According to PET-OMat-S+D3(BJ) (machine-learned potential), ordered CdSe0.75Te0.25 (space group P3m1) (uniaxially strained by -3% along [0001]) has a volume of 29.8 Å^3/atom.
According to DFT-PBEsol, YNbO4 (space group I-4m2) (+2% uniaxial strain along [110]) has a volume of 14.6 Å^3/atom. In experiments on unstrained YNbO4 (C2/c), the volume is 12.36 Å³/atom (diffraction).
At the DFT-PBEsol level, anatase-type O2Zr (uniaxially strained by -1.5% along [001]) shows a volume of 14.1 Å^3/atom. When unstrained O2Zr (P21/c) is measured, the volume is 11.74 Å³/atom (diffraction).
At the DFT-r2SCAN level, calcite CCaO3 (space group R-3c) shows a volume of 12.3 Å^3/atom. As measured, it has a volume of 12.29 Å³/atom (298 K, diffraction).